[HSE06] α-SnS (space group Pnma), +2% uniaxial strain along [001], other dimensions held: computed smallest valence-to-conduction band gap at the same k-point = 1.831 eV [measured: unstrained SnS (alpha-SnS, orthorhombic Pnma): smallest direct gap = 1.39 eV (single crystal, 27 K, spectroscopic ellipsometry)]
[PBEsol+DMFT] Cu3Rh2 (space group I4/mmm), under 16 GPa: largest local d moment surviving at long times in the paramagnet = 0.231 μ_B, instantaneous d-shell moment (maximum over sites) = 1.210 μ_B, quasiparticle mass enhancement 1/Z = 1.268
[PBEsol] hexagonal VB2: volume = 7.7 A^3/atom [measured: volume = 7.93 Å³/atom (295 K, diffraction)]
[optB88-vdW] AgZrNb (space group I4mm): electronic DOS in a window of about ±0.2 eV centered on the Fermi energy = 0.911 states/eV per atom, ⟨v_F⟩ = 3.571 10⁵ m/s
[PET-OMat-S (machine-learned potential)] SnRuLa (space group P4/nmm): compression modulus = 65 GPa
[HSE06] Al2Cu3La (space group P6/mmm): ΔE_f = -0.32 eV atom⁻¹
[QSGW] Zn2CdS2Te (space group P3m1): computed energy gap = 1.83 eV
[BEEF-vdW] RuAsP (space group Pmn2_1): ΔE_f = -0.44 eV atom⁻¹